DFT results

AlIn3Br12 in #5, +0.8% (100) biaxial strain by r2SCAN+D3(BJ) => V/N 30.7 Å³ per atom
InGeTe3 in R-3, -1.5% biaxial strain in the (0001) plane by PET-MAD-S 1.6+D3(BJ) (machine-learned potential) => V/N 30.5 Å³ per atom
C6H6N2O2Te in #2, pressure: 0.5 GPa by PET-OMat-S+D3(BJ) (machine-learned potential) => V/N 11.0 Å³ per atom
Ba3In2O6 in #139 by r2SCAN => V/N 17.4 Å³ per atom; vs lab value: volume 17.33 Å³/atom (diffraction)
YHfPt2 in #123 by PBEsol => V/N 19.4 Å³ per atom
Ba2In7Sn in P-4m2 by optPBE-vdW => V/N 32.0 Å³ per atom
Mg4Sn3S7 in #44, pressure: 2 GPa by r2SCAN+D3(BJ)-ATM => V/N 20.1 Å³ per atom
In3AlP2Sb2 in #38 by PET-MAD-S 1.6 (machine-learned potential) => V/N 28.6 Å³ per atom